Simulation summary

| Crystal | Symmetry | Case | Theory | Remark | Result | experimental value |
|---|---|---|---|---|---|---|
| WSnTe4 | P-6m2, No. 187 | - | rev-vdW-DF2 | without LO-TO splitting | highest Γ-point phonon frequency 229 cm^-1 | - |
| Fe3NiN | Pm-3m | +0.75% uniaxial strain along [110] | BLYP | - | net spin moment 1.56 μB/atom | unstrained Fe3NiN (Pm-3m): saturation moment per atom = 1.43 μB (powder) |
| B2 cobalt monosilicide | - | - | LDA | - | net spin moment 0.13 μB/atom | - |
| PtNiAl2 | Pmn21 | - | PBE | - | unit-cell parameter a 4.142 Å; b 5.218 Å; lattice parameter c 5.205 Å; theoretical density 9.084 g/cc; average distance from each atom to its closest neighbor 2.510 Å; smallest first-neighbour distance of platinum 2.545 Å | - |
| orthorhombic ruthenium diboride | - | - | r2SCAN | - | atomic volume 9.0 Å³ per atom | volume = 8.97 Å³/atom (diffraction) |
| SnCuPF | P4/mmm, No. 123 | - | PBEsol | - | c33 326.5 GPa; c44 19.12 GPa; VRH Poisson's ratio 0.293; polycrystalline longitudinal sound velocity 4.823 km/s; vt (polycrystal) 2.608 km/s; Debye temperature (elastic) 337.6 K | - |
| ε-Au3In | - | +1.6% uniaxial strain along [100] | PBEsol | - | atomic volume 17.9 Å³ per atom | unstrained Au3In (Pmmn): volume = 17.98 Å³/atom (diffraction) |
| BiTeF | P6_3mc, No. 186 | - | PBE+D3(BJ) | without LO-TO splitting | highest Γ-point phonon frequency 213 cm^-1 | - |
| hieratite (potassium hexafluorosilicate) | - | +1.6% uniaxial strain along [001], other dimensions held | HSE06@PBE | - | calculated Eg 9.35 eV | unstrained K2SiF6 (Fm-3m): optical gap = 9.6 eV (powder, 7.3 K, exciton peak in synchrotron VUV luminescence excitation spectrum) |
| MoNb5CN5 | P3m1, No. 156 | at 8 GPa | PBEsol | - | DOS within ~0.4 eV of EF 0.472 states/eV per atom | - |
| cubic SrTiO3 | Pm-3m | started as Pmmm | mBJ | - | calculated Eg^dir 3.260 eV | smallest direct gap = 3.77 eV (cubic perovskite, single crystal, 300 K, spectroscopic ellipsometry) |
| TiGe3O8 | C2/m, No. 12 | -1% biaxial strain in the (010) plane | rigid-ion Morse (force field) | - | strain energy per atom 2.993 meV atom⁻¹; mean biaxial stress (tension positive) -5.057 GPa | - |
| GaAlO3 | R32 | - | PBE | - | calculated Eg 4.03 eV | GaAlO3 (alloy, R-3c): band gap = 6.45 eV (film, XPS energy-loss onset) |
| Fe2PtPd | P4/mmm, No. 123 | - | PBEsol | doubtful: it includes the strain energy of another functional's geometry | E_f -0.12 eV per atom | - |
| tungsten dinitride | Fd-3m, No. 227 | +1.5% uniaxial strain along [001] | PBEsol | - | atomic volume 25.6 Å³ per atom | unstrained WN2 (R-3m): volume = 13.18 Å³/atom (diffraction) |
| PbGe2SiO8 | Cmmm | - | PBEsol | - | bulk elastic modulus 209 GPa | - |